L12 Pt$_3$Ag in Pm$\bar{3}$m, +0.5% uniaxial strain along [110] by EAM (force field) => atomic volume 15.1 Å³/atom; vs observed: unstrained Pt3Ag (Pm-3m): volume = 14.83 Å³/atom (diffraction)
Zr$_5$Pt$_4$Au in P4/mmm by PET-OMat-S (machine-learned potential) => frequency of the lowest Γ-point optical mode (negative values denote imaginary frequencies) 34.50 1/cm
PdPtGe in P6$_3$mc, -2.4% biaxial strain in the (0001) plane by TM => electronic DOS in a window of about ±0.2 eV centered on the Fermi energy 0.305 states/eV per atom
SnS in I4/mmm by mBEEF => formation energy from the elements -0.36 eV atom⁻¹; vs observed: SnS (Pnma): formation enthalpy = -100 kJ/mol (298 K)
MnPdO$_4$ in P2$_1$/c by PBEsol+DMFT => theoretical E$_{gap}$ 1.11 eV
CaCoRuGe$_2$ in F222, I-4m2 order by vdW-DF3-opt2 => electronic DOS in a window of about ±0.4 eV centered on the Fermi energy 0.557 states/eV per atom
CoPtCu$_5$ in R3m, on the lattice of CoPtNi5 by r2SCAN meta-GGA => mean distance to the closest neighbouring atom 2.479 Å, Cu-site bond length averaged over the 12 nearest neighbours 2.529 Å
PtNiCu$_3$Al$_5$ in Cm by r2SCAN meta-GGA => atomic volume 13.8 Å³/atom
PdGe$_4$ in P3$_1$21 by r2SCAN meta-GGA => G$_{Hill}$ 36.21 GPa, E$_{VRH}$ 95.57 GPa, elastic constant C$_{11}$ 139.8 GPa, elastic constant C$_{12}$ 74.07 GPa, elastic constant C$_{13}$ 60.14 GPa, elastic constant C$_{33}$ 129.7 GPa
RbAu$_2$PSe$_4$ in I222, +2.25% biaxial strain in the (001) plane, other dimensions held by r2SCAN+SOC (remark: doubtful) => average electron effective mass 0.89 mₑ
Ag2FeSnS4 in Fmm2, +2% biaxial strain in the (001) plane by GGA-PBEsol => maximum local spin moment 3.070 μB, ΔE vs. the undeformed cell 3.029 meV atom⁻¹, mean in-plane stress σ$_∥$ (positive = tensile) 1.119 GPa
CdSn$_4$Se$_5$ in I4/m by PET-MAD-S 1.6 (machine-learned potential) => atomic volume 26.6 Å³/atom